{"formula": "ordered As₂Se₀.₅S₀.₅", "sg": "Pc, No. 7", "case": "at 2 GPa", "xc": "r²SCAN+D3(BJ)", "density of states within about 0.4 eV of the Fermi level [states/eV per atom]": 0.298}
{"formula": "NaAg₄P₂", "sg": "R-3m, No. 166", "xc": "r²SCAN+rVV10", "density of states within about 0.2 eV of the Fermi level [states/eV per atom]": 0.252}
{"formula": "Pb₅C₃Ge₂", "sg": "R3m, No. 160", "xc": "LDA", "energy of formation [eV/atom]": 0.57}
{"formula": "IrCo3GeSi3", "sg": "R3", "case": "+2% uniaxial strain along [11-20]", "xc": "PBEsol", "volume [Å³/atom]": 11.7}
{"formula": "beta-quartz GeO₂", "sg": "P6₂22, No. 180", "case": "at 3 GPa", "xc": "HSE06@PBE", "calculated smallest direct gap [eV]": 5.326, "observed": "GeO2 (rutile, P42/mnm) at ambient pressure: optical gap 5.35 eV (direct-allowed transition)"}
{"formula": "ScInSe₂Te", "case": "atomically thin sheet", "xc": "r2SCAN", "remark": "doubtful", "ionization energy [eV]": 6.04}
{"formula": "AlSb", "sg": "F-43m", "xc": "PET-OMAD-S (machine-learned potential)", "volume [Å³/atom]": 29.1, "observed": "volume 28.86 Å³/atom (diffraction)"}
{"formula": "Sn3Ge4Te7", "sg": "C2/m", "xc": "PBE", "volume [Å³/atom]": 29.4}
{"formula": "TiBiFe₂O₆", "sg": "R3, No. 146", "xc": "PBE", "energy of formation [eV/atom]": -1.67}
{"formula": "gamma′-Fe4C", "sg": "Pm-3m", "case": "no spin", "xc": "revPBE", "density of states within about 0.4 eV of the Fermi level [states/eV per atom]": 2.068}
{"formula": "Pr₂Ni₂In", "sg": "P4/mbm, No. 127", "xc": "PBE", "energy of formation [eV/atom]": -0.42}
{"formula": "ordered BaZr₀.₅Ti₀.₅O₃", "sg": "P4mm, No. 99", "case": "+3% biaxial strain in the (001) plane", "xc": "PBEsol", "volume [Å³/atom]": 14.2}
{"formula": "tetragonal perovskite SrRuO₃", "sg": "I4/mcm, No. 140", "xc": "LDA (VWN)", "density of states within about 0.2 eV of the Fermi level [states/eV per atom]": 0.721, "spin polarisation near the Fermi level [%]": -9.99, "largest spin moment on one atom [μB]": 0.749, "observed": "SrRuO3 (Pnma): ordered moment 1.4 μB (for Ru, neutron powder diffraction)"}
{"formula": "Cu2ZnPbS4", "sg": "Pmn21", "xc": "PET-OMat-S (machine-learned potential)", "lowest optical phonon at the zone centre (negative if imaginary) [cm⁻¹]": 40.51}
{"formula": "BaPt₅", "sg": "P6/mmm, No. 191", "xc": "PBE", "density of states within about 0.2 eV of the Fermi level [states/eV per atom]": 0.655}
{"formula": "ZrVS₄", "sg": "P-6m2, No. 187", "xc": "LDA", "volume [Å³/atom]": 18.3}
{"formula": "hexagonal close-packed Al", "xc": "SevenNet-0 (machine-learned potential)", "elastic constant C44 [GPa]": 21.55, "Poisson's ratio (Hill average)": 0.369, "longitudinal speed of sound in a polycrystal [km/s]": 6.257, "transverse speed of sound in a polycrystal [km/s]": 2.848, "elastic Debye temperature [K]": 375.8, "observed": "Al (Fm-3m): longitudinal speed of sound 6400 m/s (298 K), transverse speed of sound 3.13 km/s; Al (fcc, Fm-3m): Poisson's ratio 0.345; Al (phase not stated): Debye temperature 398 K (32.4 K, calorimetric, from T^3 law at one temperature)"}
{"formula": "Cd3B2Sn3C2", "sg": "P-6m2", "case": "+0.8% biaxial strain in the (0001) plane", "xc": "PBE", "energy relative to the unstrained cell [meV/atom]": 1.185, "mean in-plane stress, positive in tension [GPa]": 1.319}
{"formula": "NaCa", "sg": "P4/mmm", "case": "on the lattice of SrCa", "xc": "r2SCAN", "density of states within about 0.2 eV of the Fermi level [states/eV per atom]": 0.806}
{"formula": "SiSn", "sg": "Pmma", "case": "-3% uniaxial strain along [010]", "xc": "r2SCAN", "remark": "doubtful: the k-mesh, or the interpolation on it, may be too coarse", "lowest optical phonon at the zone centre (negative if imaginary) [cm⁻¹]": -46.43}
{"formula": "PbTiO₃", "sg": "R3m, No. 160", "xc": "PBE", "lattice constant a [Å]": 5.640, "lattice constant c [Å]": 7.041, "density [g/cm³]": 7.783, "mean distance to the nearest neighbour [Å]": 1.997, "observed": "PbTiO3 (P4mm): density 7.9 g/cm³ (single crystal)"}
{"formula": "TiNbO4", "sg": "P-4m2", "xc": "r2SCAN", "density of states within about 0.2 eV of the Fermi level [states/eV per atom]": 0.554, "spin polarisation near the Fermi level [%]": 97.70, "largest spin moment on one atom [μB]": 0.536}
{"formula": "SnTiO₂S₂", "sg": "Cmmm, No. 65", "xc": "PBEsol", "energy of formation [eV/atom]": -1.41}
{"formula": "PtZnSi", "sg": "F-43m, No. 216", "case": "on the lattice of PtCdSi", "xc": "SCAN", "density of states within about 0.2 eV of the Fermi level [states/eV per atom]": 0.427, "mean Fermi velocity [10⁵ m/s]": 9.368}